Computed values

| Compound | Symmetry | Case | Theory | V/N [Å³ per atom] | measured |
|---|---|---|---|---|---|
| Ca2ZnWO6 | I4/m | - | DFT (PBEsol) | 11.6 | - |
| LiO | P42/mnm | -2% biaxial strain in the (001) plane | DFT-LDA | 9.2 | unstrained LiO (P63/mmc): volume 8.37 Å³/atom (diffraction) |
| TlAu2Sb | R-3m | - | r2SCAN meta-GGA | 24.2 | - |
| SiBr4 | I-43m | - | PBEsol+D3(BJ) | 35.5 | SiBr4 (P21/c): volume 33.91 Å³/atom (147 K, diffraction) |
| tungsten | Pm-3n | biaxial ε∥ = +1.2%, (110) plane | GFN1-xTB (tight binding) | 17.9 | unstrained W (Pm-3n): volume 16.42 Å³/atom (diffraction) |
| Cu2SnTe3 | Imm2 | - | DFT-LDA | 27.9 | - |
| Ba6ZrO8 | Fm-3m | - | DFT (PBEsol) | 20.3 | - |
| AgMn2InTe4 | I-42m | biaxial ε∥ = +0.75%, (001) plane | MACE-MPA-0+D3(BJ) (machine-learned potential) | 32.2 | - |